DFT results

When NaH (#225) is calculated with PBE, the atomic volume is 14.2 Å³/atom. When it is measured, the volume is 14.53 Å³/atom (diffraction).
We ran optB88-vdW on KBi2 (Fd-3m) and found that its atomic volume is 37.3 Å³/atom.
We ran PBE on GaInSe₃ (#148) and found that its atomic volume is 24.4 Å³/atom.
When InAlAsSb (P3m1) (+1.5% biaxial strain in the (10-10) plane) is calculated with SevenNet-0 (machine-learned potential), the atomic volume is 30.3 Å³/atom.
We ran SevenNet-l3i5 (machine-learned potential) on Ba3Ti2PbO9 (Amm2) and found that its atomic volume is 14.3 Å³/atom.
We ran revPBE on Mo (Im-3m) and found that its atomic volume is 15.9 Å³/atom. In the lab, it shows a volume of 15.59 Å³/atom (diffraction).
We ran PET-OMat-S (machine-learned potential) on ordered W₀.₆Mo₀.₄ (#69) (+2% biaxial strain in the (001) plane) and found that its atomic volume is 16.4 Å³/atom.
We ran PBE on ordered Cd₀.₅Hg₀.₅S₀.₅Te₀.₅ (#160) (at 1.5 GPa) and found that its atomic volume is 30.5 Å³/atom.
When ordered W₀.₅Mo₀.₅O₃ (#99) is calculated with WC, the atomic volume is 14.0 Å³/atom.
We ran PBEsol on Mo₅W (#10) (-1.5% uniaxial strain along [100]) and found that its atomic volume is 15.3 Å³/atom.
We ran PET-OMAD-S (machine-learned potential) on Be3Zn3S4Se2 (Cm) (+1% uniaxial strain along [001]) and found that its atomic volume is 17.6 Å³/atom.
We ran PBEsol on SnC (P63mc) and found that its atomic volume is 15.9 Å³/atom.
When protoenstatite (MgSiO₃) (-4.5% biaxial strain in the (010) plane) is calculated with MACE-MPA-0 (machine-learned potential), the atomic volume is 10.6 Å³/atom. Experimentally, unstrained MgSiO3 (Pbcn) has a volume of 10.75 Å³/atom (diffraction).
We ran PBE on Sr4MgTi3O10 (I-4m2) and found that its atomic volume is 13.9 Å³/atom.
When In2O3 (Pnma) is calculated with SevenNet-0 (machine-learned potential), the atomic volume is 12.9 Å³/atom. Measurements on In2O3 (R-3c) find a volume of 12.61 Å³/atom (diffraction).
When ordered CoGe₀.₂₅Si₀.₇₅ (#146) (+3% biaxial strain in the (10-10) plane) is calculated with GFN1-xTB (tight binding), the atomic volume is 12.0 Å³/atom.
We ran PBEsol on SnLi₈O₆ (#185) and found that its atomic volume is 9.9 Å³/atom. Experiment gives SnLi8O6 (R-3) a volume of 8.77 Å³/atom (diffraction).
We ran LDA on zinc-blende AlP (#216) and found that its atomic volume is 20.2 Å³/atom.
When ZrTaC2 (P4/mmm) is calculated with r2SCAN, the atomic volume is 12.0 Å³/atom.
When SnZnCu₂Se₄ (#121) is calculated with PET-OMat-S+D3(BJ) (machine-learned potential), the atomic volume is 22.9 Å³/atom. In experiments on it, the volume is 22.93 Å³/atom (diffraction).
When SnHfS₄ (#31) (at 20 GPa) is calculated with revTPSS, the atomic volume is 18.4 Å³/atom.
We ran LDA on Al₂YN₃ (#36) (+2% uniaxial strain along [010]) and found that its atomic volume is 12.1 Å³/atom.
When ordered Hg₀.₅Mg₀.₅Se (#186) is calculated with r2SCAN, the atomic volume is 27.9 Å³/atom.
When ZnPb₂Te₃ (#139) (at 2 GPa) is calculated with PET-MAD-S 1.6 (machine-learned potential), the atomic volume is 30.3 Å³/atom.